r²SCAN gives vanadium-site Cd in A15 V3Pd (space group Pm-3n, no. 223) (1 of 24 replaced) a density of states within about 0.4 eV of the Fermi level of 1.143 states/eV per atom.
r²SCAN gives double perovskite Ca2AlTaO6 a formation energy of -3.36 eV/atom.
rev-vdW-DF2 predicts that a sheet of Hf2TiSe4Te2 (space group C2/m, no. 12) (1-layer) has a density of states within about 0.2 eV of the Fermi level of 0.273 states/eV per atom.
GGA-PBEsol gives the (100) surface of Co3Pt4Ni (space group I4/mmm) (3.8 Å film) a density of states within about 0.2 eV of the Fermi level of 1.570 states/eV per atom, a spin polarisation near the Fermi level of -70.80 % and a largest spin moment on one atom of 2.109 μB.
LDA predicts that a neutral vacancy on the Ti sublattice in Ti6N (space group P-31m, no. 162) (28-atom supercell, N-rich conditions) (remark: doubtful: it includes the strain energy of another functional's geometry) has a formation energy of 2.55 eV.
GGA-PBEsol predicts that Sc3IrO (space group R-3c, no. 167) has a calculated band gap of 0.00 eV.
SG4 gives a neutral vacancy on the In sublattice (next to 3 As and 1 Sb) in In4Ga3As4Sb3 (space group Cm, no. 8) (relative to the pure elements, supercell of 42 atoms) (remark: doubtful: it includes the strain energy of another functional's geometry) a formation energy of 1.28 eV.
MVS gives In5Sn2 (space group C2/m, no. 12) a density of states within about 0.4 eV of the Fermi level of 0.485 states/eV per atom.
r²SCAN gives Pd8AgZn2 (space group Immm, no. 71) a density of states within about 0.4 eV of the Fermi level of 0.847 states/eV per atom.
HSE06+D3(BJ) gives a neutral vacancy on the Se sublattice (site 1 of 4) in MoVS2Se2 (space group Pm, no. 6) (24 atoms per supercell) a density of states within about 0.4 eV of the Fermi level of 0.060 states/eV per atom, a spin polarisation near the Fermi level of -29.59 %, a net spin moment of the cell of 2 μB and a largest spin moment on one atom of 0.917 μB.
mBEEF predicts that the (110) surface of MgNi2Al (space group Fm-3m) (6.2 Å film) has a density of states within about 0.2 eV of the Fermi level of 0.571 states/eV per atom.
PET-OMat-S (machine-learned potential) predicts that a neutral vacancy on the Al sublattice (site 3 of 3) in Nb2MoAl3N6 (space group P3m1, no. 156) (relative to the pure elements, supercell of 48 atoms) has a formation energy of 6.16 eV.
HSEsol gives the (110) surface of Mg2Cr2O7 (space group C2/m) (14.8 Å film) a net magnetic moment of 0.18 μB/atom.
HSE06 gives the (110) surface of V4CrMn3 (space group P4/mmm) (4.0 Å film) a work function of 4.63 eV.
When ScVO4 (I41/amd) is measured, the optical gap is 3.49 eV (77 K, lowest band of the luminescence excitation spectrum). HSE06 gives scheelite-type ScVO4 (space group I4_1/a, no. 88) a calculated smallest direct gap of 4.117 eV.
GGA-PBEsol predicts that Ca-site Na (next to 8 Ge and 4 Pt) in Ca2PtGe3 (space group P6/mmm, no. 191) (1 of 8 replaced) has a density of states within about 0.4 eV of the Fermi level of 0.298 states/eV per atom.
HSE06 predicts that a neutral Ta vacancy (next to 3 Hf, 4 Si and 8 Ta) in HfTa3Si2 (space group Fmm2) (36-atom cell, from the pure elements) (remark: doubtful: it includes the strain energy of another functional's geometry) has a formation energy of 2.77 eV.
HISS predicts that a neutral Si interstitial in Ca3Cu4Si2 (space group C2/m, no. 12) (27 atoms per supercell) has a density of states within about 0.4 eV of the Fermi level of 0.274 states/eV per atom.
r²SCAN predicts that the (100) surface of TaVGe (space group P4/nmm) (3.6 Å film) has a work function of 4.18 eV.
LDA gives Se-site I (next to 4 Zn) in HgZn2SeTe2 (space group P3m1, no. 156) (1 of 6 replaced) (remark: doubtful: it includes the strain energy of another functional's geometry) a substitution energy of 0.69 eV.
HISS predicts that the MgBeSn2As4(100) surface (space group I-4, no. 82) (5.8 Å thick film) has a calculated band gap of 1.17 eV.
optPBE-vdW predicts that Cu substituting for Ni (13-fold site) in Fe3Co4Pt3Ni2 (space group Pm) (1 in 6) has a density of states within about 0.4 eV of the Fermi level of 1.021 states/eV per atom, a spin polarisation near the Fermi level of -55.68 %, a net spin moment of the cell of 52.47 μB and a largest spin moment on one atom of 2.779 μB.
r²SCAN gives the Co2Ge3O8(100) surface (space group C2/m, no. 12) (4.8 Å thick film) a net magnetic moment of 0.46 μB/atom.
r²SCAN predicts that Mo-site As in MoP (space group P3m1, no. 156) (1 of 18 replaced) has a lattice constant a of 3.258 Å, a lattice constant c of 3.186 Å, a mean distance from the doped site to its 6 nearest neighbours of 2.564 Å and a change in volume per atom of 1.577 %.
GGA-PBEsol predicts that Ba substituting for Cs (10-fold site) in CsPH (space group P1) (1 in 12) has a substitution energy of 0.00 eV.
HSE06 predicts that a neutral H interstitial in SrAuZnGa2 (space group I-4m2) (25-atom cell) has a density of states within about 0.4 eV of the Fermi level of 0.341 states/eV per atom.
r²SCAN predicts that the (100) surface of WCo2Ni (space group I-4m2) (3.5 Å film) has a density of states within about 0.2 eV of the Fermi level of 0.517 states/eV per atom, a spin polarisation near the Fermi level of 22.88 % and a largest spin moment on one atom of 1.908 μB.
HSE06 predicts that ZrCoGe (space group P4/nmm) has a calculated band gap of 0.00 eV.
BEEF-vdW predicts that a neutral vacancy on the Sr sublattice in SrGeN2 (space group P2_1/c, no. 14) (32 atoms per supercell) has a net spin moment of the cell of 2 μB and a largest spin moment on one atom of 0.453 μB.
r²SCAN predicts that Pt4NiPd3Au4Ga4 (space group I4mm, no. 107) has a density of states within about 0.4 eV of the Fermi level of 0.284 states/eV per atom and an energy of mixing from PtPdAuGa and PtNiAuGa in the P4mm structure of 10.10 meV/atom.
HSE06 gives the LiCaBi(100) surface (space group Pnma, no. 62) (3.8 Å thick film) a calculated band gap of 1.38 eV.
vdW-DF-cx gives the Ba3Sr3Ca(0001) surface (space group P6_3/m, no. 176) (13.7 Å thick film) (remark: doubtful) a work function of 0.78 eV.